GGA-PBEsol run on SrRuO3 (space group Pnma) finished: lattice constant a = 5.499 Å, lattice constant b = 7.797 Å, lattice constant c = 5.533 Å, density = 6.627 g/cm³, mean distance to the nearest neighbour = 2.074 Å, shortest distance from Ru to its first shell of neighbours = 1.980 Å; vs measured: a = 5.534 Å (300 K, neutron powder diffraction, on the paper's own axes), density = 6.484 g/cm³ (orthorhombic)
HISS run on pyrochlore-type lanthanum zirconium oxide, +2% biaxial (001) strain at constant perpendicular cell length finished: calculated band gap = 6.40 eV
r²SCAN run on scheelite-type lutetium vanadate (space group I4_1/a, #88), +1.6% [100] uniaxial strain finished: volume = 11.4 Å³ per atom; vs measured: unstrained LuVO4 (I41/amd): volume = 12.80 Å³/atom (298 K, diffraction)
r²SCAN run on V2Ir (space group I4/mmm, #139) finished: volume = 13.4 Å³ per atom